First-principles data

## MoRe2S5Te (Cm, monoclinic)
HSE06+D3(BJ) results
volume: 17.7 Å³/atom

## SiGe (P-6m2, hexagonal)
GFN1-xTB (tight binding) results
lowest optical phonon at the zone centre (negative if imaginary): 49.57 cm⁻¹

## Rb2K2SSe (P4mm, tetragonal)
MS2 results
volume: 36.2 Å³/atom

## Ag2HgGeSSe3 (Cm)
PET-OMAD-S (machine-learned potential) results
bulk modulus: 53 GPa

## CdVI4 (C2/m, monoclinic)
optB88-vdW results
hole mass (harmonic mean over directions): 1.879 m_e
largest spin moment on one atom: 2.782 μB

## Pd2YGe2 (I4/mmm, tetragonal), +1% uniaxial strain along [100], other dimensions held
hybrid DFT (HSE06) results
calculated band gap: 0.00 eV

## Pb4SSe2Te (R3m, rhombohedral)
hybrid DFT (HSE06) results
calculated smallest direct gap: 1.752 eV

## Ba4RhAsBr2 (P2/m)
EV93 results
electron effective mass: 0.58 m_e

## C40 CrSi2, -2% biaxial strain in the (0001) plane
BLYP results
remark: without LO-TO splitting
highest zone-center phonon: 435 cm-1
experiment: CrSi2 (P6222): highest zone-centre phonon 456 cm⁻¹ (the highest Raman-active mode, at 295 K, by Raman spectroscopy, on a single crystal)

## CdZn4O5 (C2/m)
hybrid DFT (HSE06) results
density: 7.221 g/cm³
mean distance to the nearest neighbour: 2.112 Å
lattice constant a: 10.23 Å
lattice constant b: 3.072 Å
lattice constant c: 7.613 Å
β of the conventional cell: 119.2 °

## In5ZnRh4La2 (Cmmm, orthorhombic)
PET-OMat-S (machine-learned potential) results
volume: 21.4 Å³/atom

## Nb2PbO6 (C2/m, monoclinic)
hybrid DFT (HSE06) results
lattice constant a: 10.01 Å
lattice constant b: 3.854 Å
lattice constant c: 7.595 Å
density: 6.070 g/cm³
mean distance to the nearest neighbour: 1.935 Å
β of the conventional cell: 114.0 °
experiment: Nb2PbO6 (phase not stated): density 6.6 g/cm³ (298 K)

## Al2Ga3N3As2 (R3m, rhombohedral)
r²SCAN+rVV10+SOC results
volume: 15.0 Å³/atom

## Pt2MoW (Pmmm, orthorhombic)
rev-vdW-DF2 results
calculated band gap: 0.00 eV

## Al5N2PAs2 (R3m)
DFT (r2SCAN) results
lattice constant a: 3.615 Å
lattice constant c: 44.95 Å
density: 3.365 g/cm³
mean distance to the nearest neighbour: 2.123 Å
shortest distance from Al to its first shell of neighbours: 1.872 Å
longest distance from Al to its first shell of neighbours: 2.420 Å

## CaC2N2SeS (P-1, triclinic)
hybrid DFT (HSE06) results
mean distance from Se to its nearest neighbour: 1.775 Å